Compound & Symmetry & Case & experimental value & Functional & Computed E_gap [eV] \\
\hline
C10H4N4S4 & P21/c & - & optical gap = 2.61 eV (powder, diffuse reflectance) & DD-RSH-CAM & 3.52 \\
B4 V1 W1 & Pmmm & uniaxial strain ∥ [100]: -1% & - & DFT-r2SCAN & 0.00 \\